DFT results

| Compound | Symmetry | Case | Method | Remark | Result | observed |
|---|---|---|---|---|---|---|
| Sn2ZnS3 | P-3m1 | - | PET-OMAD-S (machine-learned potential) | - | elastic stiffness c44 32.37 GPa; Hill-averaged Poisson ratio 0.342; speed of sound (longitudinal, polycrystalline) 4.333 km/s; transverse acoustic velocity v$_{T}$ in polycrystalline form 2.123 km/s; Debye temperature from elastic wave velocities 258.5 K | - |
| PtSe$_{2}$ | - | 2D form, -2% biaxial strain in its plane | GFN1-xTB (tight binding) | - | lowest ω$_{opt}$(Γ) (< 0 if imaginary) 144.2 cm-1 | - |
| Ag$_{3}$In$_{2}$Sn | P4/mmm | +2.25% uniaxial strain along [100], other dimensions held | r²SCAN | doubtful | density of states within about 0.2 eV of the Fermi energy 0.356 states/eV per atom; elastic strain energy 2.534 meV atom⁻¹ | - |
| PtCu$_{6}$ | R$\bar{3}$m | at 10 GPa | GGA-PBEsol | - | calculated band gap E$_{g}$ 0.00 eV | - |
| AuSn$_{2}$Sb$_{2}$ | C222 | -1.5% uniaxial strain along [100] | PBEsol+D3(BJ) | - | density of states within about 0.2 eV of the Fermi energy 0.471 states/eV per atom | - |
| InAlPAs | Pmm2 | - | GGA-PBEsol | - | ΔE$_{f}$ -0.34 eV/atom | - |
| VPtS$_{2}$Se$_{2}$ | P$\bar{3}$m1 | - | LDA (VWN) | - | net magnetization 0.21 μ_B/atom | - |
| willemite-II Si$_{3}$N$_{4}$ | - | - | PET-OMAD-S (machine-learned potential) | - | bulk modulus B$_{0}$ 250 GPa | Si3N4 (P63/m): bulk modulus 270 GPa (equation of state) |
| Al4 Ga1 In1 N6 | No. 8 | +0.8% isotropic strain within the (100) plane | GGA-PBEsol | - | largest In–ligand distance in the first coordination shell 2.130 Å; out-of-plane strain ε$_{⊥}$ for the (100) orientation -0.624 % | - |
| Lu$_{2}$TaNbO$_{8}$ | C2 | - | HSE06@PBE | - | calculated lowest direct bandgap 5.838 eV | - |
| Nb$_{2}$Ni$_{3}$Ag | R$\bar{3}$m | - | DFT-LDA | doubtful | ΔE$_{f}$ 0.09 eV/atom | - |
| WNbAlN$_{3}$ | P$\bar{6}$2m | - | GGA-PBEsol | doubtful: it includes the strain energy of another functional's geometry | total energy with respect to the P$\bar{6}$-ordered phase -6.819 meV atom⁻¹ | - |